DFT results

compound & symmetry & system & theory & remark & result \\
\hline
stillwellite-type SrBPO$_{5}$ & - & - & an estimate of Ce³⁺'s light (r²SCAN+U ΔSCF and a learned potential's force constants, scaled to measurement) & - & estimated photon energy of 5d → 4f emission from trivalent cerium 3.90 eV \\
YGaS$_{3}$ & #40 & - & HSE & - & computed band gap 2.84 eV \\
GdCu$_{4}$In & #216 & - & r²SCAN & - & density ρ 9.34 g/cm3; energy above the convex hull of competing phases -18 meV/atom; cohesive energy 3.94 eV per atom; N(E$_{F}$) 0.02 per eV per atom \\
PrNi2Bi2 & P4/nmm & (102) surface, no spin & r²SCAN & - & vacuum work function 3.64 eV \\
LaNiB$_{3}$O$_{7}$ & #67 & - & r²SCAN & - & V/N 9.1 A^3/atom \\
Sc$_{3}$AsTe$_{2}$ & #166 & - & r²SCAN & - & magnetic moment per atom 0.00 μ_B/atom \\
ZnMoB4C16N16 & P-3m1 & (0001) surface & r²SCAN+rVV10 & - & specific surface energy 0.23 J/m^2 \\
HfTi$_{3}$ & #194 & - & r²SCAN, with faces that a learned potential relaxed and DFT didn't & - & nanoparticle formation energy ΔE$_{f}$ at a size of 5 nm, using slab models relaxed only with a machine-learned interatomic potential 0.351 eV per atom \\
Nb$_{2}$VC$_{2}$ & #12 & - & r²SCAN & - & V/N 12.2 A^3/atom \\
MgPt2Ge & Cmcm & - & r²SCAN & - & V/N 16.1 A^3/atom \\
natisite-type Li$_{2}$TiSiO$_{5}$ & - & (001)-oriented surface & band alignment in G0W0 (on r²SCAN's bands) & - & quasiparticle ionisation energy (IE) from G_0W_0 7.09 eV; E$_{vac}$ − E$_{CBM}$ (G0W0, most stable face) 0.64 eV \\
La$_{2}$Y$_{2}$O & #123 & (100)-oriented surface & r²SCAN+rVV10 & - & specific surface energy 1.05 J/m^2 \\
ZrTi$_{2}$ & #191 & (11$\bar{2}$2)-oriented surface & r²SCAN & - & vacuum work function 3.72 eV \\
CsLuCdTe$_{3}$ & #63 & - & r²SCAN & - & electronic contribution to the dielectric constant from r2SCAN 6.11 \\
BiInS$_{2}$ & #166 & (0001)-oriented surface & r²SCAN+rVV10 & - & ionization potential 4.64 eV \\
Ga$_{15}$Sn$_{8}$TaO$_{32}$ & #1 & (12$\bar{1}$)-oriented surface & r²SCAN & - & specific surface energy 0.57 J/m^2 \\
La$_{20}$Ag$_{3}$AuS$_{32}$ & #82 & - & r²SCANh & - & formation enthalpy -2.28 eV per atom \\
Mg$_{3}$ZnO$_{4}$ & #8 & Cu$_\text{i}$ center & the study of a defect in DD-RSH-CAM (with r²SCAN's lattice and size correction) & - & donor level below the CBM (DD-RSH-CAM) 0.47 eV; DD-RSH-CAM acceptor ionisation energy of the defect, measured from the valence band edge 5.95 eV; distance of the deepest charge transition level from the closer band edge, calculated with DD-RSH-CAM 3.00 eV \\
Fe2Ni5Ga & Cmmm & (110) surface & r²SCAN & - & specific surface energy 2.04 J/m^2 \\
Ba7B4Se13 & C2/c & (010) surface & r²SCAN+rVV10 & - & specific surface energy 0.32 J/m^2 \\
Sc$_{3}$BC$_{3}$ & #12 & - & r²SCAN & - & formation enthalpy -0.68 eV per atom \\
LaGaSe2 & Pm & - & HSE & - & computed smallest valence-to-conduction band separation at the same k-point 1.72 eV \\
Sc$_{2}$AsS & #166 & P$_\text{i}$ center & r²SCAN & with one S atom pushed out of its site, with the framework broken & binding energy (BE) of one additional P atom -2.68 eV \\
LiSmS$_{2}$ & #166 & - & HSE & 4f levels left out & computed band gap 2.69 eV \\